| Compound | Symmetry | Case | measured | Theory | Remark | Result |
|---|---|---|---|---|---|---|
| TaC | F-43m, cubic | - | TaC (Fm-3m): volume 11.04 Å³/atom (diffraction) | PBE | - | volume 14.1 Å³/atom |
| Al4P2AsSb | Cm, monoclinic | [010] axis strained uniaxially by -1.5% | - | GFN1-xTB (tight binding) | - | volume 22.0 Å³/atom |
| nitratine (NaNO3) | - | under biaxial strain of -2% in the (0001) plane | unstrained NaNO3 (soda niter (calcite type), R-3c): a = 5.07, c = 16.829 Å (298 K, X-ray diffraction); unstrained NaNO3 (soda niter, R-3c): density 2.261 g/cm³ (from X-ray cell) | PBE | - | lattice constant a 5.060 Å; lattice constant c 17.43 Å; density 2.191 g/cm³; mean distance to the nearest neighbour 1.497 Å; shortest distance from N to its first shell of neighbours 1.267 Å; longest distance from N to its first shell of neighbours 1.267 Å |
| Li5PS4Cl2 | Amm2, orthorhombic | [010] axis strained by +1.5%, remaining dimensions unchanged | - | TPSS | doubtful | hole mass (harmonic mean over directions) 1.506 m_e |
| CuSn5O6 | P4mm, tetragonal | - | - | vdW-DF-C09 | - | formation energy -1.35 eV/atom |
| SnSi3CGe3 | Cm, monoclinic | [001] axis strained by +2.4%, remaining dimensions unchanged | - | PBE | - | energy relative to the unstrained cell 5.848 meV/atom; uniaxial stress, positive in tension 3.770 GPa |
| β-Ge3N4 | - | - | - | PBEsol | - | elastic Debye temperature 561.3 K |
| Pb4Zr2Sb2O13 | Imm2, orthorhombic | [100] axis strained uniaxially by -2.4% | - | PBE0@PBE | - | calculated smallest direct gap 4.140 eV |